DFT results

* ordered Ge<sub>0.125</sub>Si<sub>0.875</sub> (Pmm2): M06-2X calculated smallest direct gap 3.110 eV
* ordered Na<sub>0.5</sub>Li<sub>0.5</sub>BeSb (P-3m1), +2.4% axial strain in the [11-20] direction: hybrid DFT (HSE06) calculated smallest direct gap 2.030 eV, energy relative to the unstrained cell 4.025 meV/atom, uniaxial stress, positive in tension 2.607 GPa
* ScSbSe<sub>3</sub> (P2<sub>1</sub>/m), +1% axial strain in the [100] direction: DD-RSH-CAM calculated smallest direct gap 1.557 eV
* HgCd2S2Se (R3m): MVS calculated smallest direct gap 1.300 eV
* La2Mn2O3Te2 (I4/mmm), -1.6% biaxial strain in the (100) plane: hybrid DFT (HSE06) calculated smallest direct gap 2.302 eV, energy relative to the unstrained cell 4.221 meV/atom, mean in-plane stress, positive in tension -2.141 GPa
* ordered MgSe<sub>0.5</sub>Te<sub>0.5</sub> (R-3m): DFT (LDA) calculated smallest direct gap 1.179 eV
* BaFBr (P-6m2), lattice fixed to that of BaFI: r2SCAN-L calculated smallest direct gap 4.801 eV; vs experiment: unstrained BaFBr (P4/nmm): band gap = 8.3 eV (excitation spectrum threshold)
* MgLuAlO4 (Imma), +2% uniaxial strain along [010], other dimensions held: r2SCAN50 calculated smallest direct gap 8.261 eV
* Mg2Cd3S4Se (R3m): DFT (r2SCAN) calculated smallest direct gap 1.665 eV
* hydrogen bromide phase III (Cmc2<sub>1</sub>), P = 0.5 GPa: SCAN0 calculated smallest direct gap 6.989 eV
* Ag<sub>2</sub>GeS<sub>3</sub> (Cc), under biaxial strain of -0.5% in the (010) plane: hybrid DFT (HSE06) calculated smallest direct gap 1.603 eV, energy relative to the unstrained cell 0.292 meV/atom, mean in-plane stress, positive in tension -0.405 GPa; vs experiment: unstrained Ag2GeS3 (Cmc21): smallest direct gap = 2.13 eV (powder, UV-vis diffuse reflectance)
* Ca<sub>2</sub>Ag<sub>2</sub>SeTeF<sub>2</sub> (P4mm), lattice fixed to that of Sr<sub>2</sub>Ag<sub>2</sub>SeTeF<sub>2</sub>: PBE0 calculated smallest direct gap 2.200 eV
* magnesium selenate (Pmn2<sub>1</sub>): DFT (r2SCAN) calculated smallest direct gap 4.229 eV
* BeZnSeTe (Pmm2), +2.4% axial strain in the [001] direction: hybrid DFT (HSE06) calculated smallest direct gap 2.296 eV
* zinc-blende beryllium selenide (F-43m), +1.6% biaxial strain in (110), no Poisson relaxation: DD-RSH-CAM calculated smallest direct gap 5.475 eV; vs experiment: unstrained BeSe (zincblende, F-43m): smallest direct gap = 5.5 eV (direct gap at zone centre)
* ordered Cd<sub>0.5</sub>Zn<sub>0.5</sub>S<sub>0.5</sub>Se<sub>0.5</sub> (P-6m2): PBEsol+U calculated smallest direct gap 0.602 eV; vs experiment: Cd0.5Zn0.5S0.5Se0.5 (wurtzite, P63mc): band gap = 2.45 eV (film, 300 K, optical transmission)
* sodium hexafluoroniobate (Fm-3m), lattice fixed to that of InNbF<sub>6</sub>: GW (G0W0@HSE06) calculated smallest direct gap 11.43 eV
* ordered In<sub>0.25</sub>Ga<sub>0.25</sub>Al<sub>0.5</sub>N (I-42m), under biaxial strain of -1.2% in the (001) plane: HSE03 calculated smallest direct gap 2.947 eV
* CsRbLa2O4 (P-6m2), +3% biaxial strain in the (0001) plane: DFT (PBEsol) calculated smallest direct gap 3.149 eV
* M'-yttrium tantalate (P2/c), +2% biaxial strain in (100), no Poisson relaxation: hybrid DFT (HSE06) calculated smallest direct gap 6.049 eV; vs experiment: unstrained YTaO4 (C2/c): band gap = 5.0 eV (transmittance)
* indium niobate (Pnc2), under biaxial strain of +1.2% in the (001) plane: DFT (r2SCAN) calculated smallest direct gap 3.739 eV
* cubic CaZrF6 (Fm-3m), +2.4% biaxial strain in the (001) plane: DFT (r2SCAN) calculated smallest direct gap 7.510 eV
* h-boron nitride, +0.5% axial strain in the [11-20] direction: DD-RSH-CAM calculated smallest direct gap 7.057 eV; vs experiment: BN (hexagonal (h-BN), P63/mmc): smallest direct gap = 6.45 eV (film, doped, 300 K, photocurrent excitation spectroscopy)
* Ti<sub>2</sub>Fe<sub>3</sub>P<sub>2</sub> (R3m), lattice fixed to that of Ti<sub>2</sub>Ru<sub>3</sub>P<sub>2</sub>: hybrid DFT (HSE06) calculated smallest direct gap 1.678 eV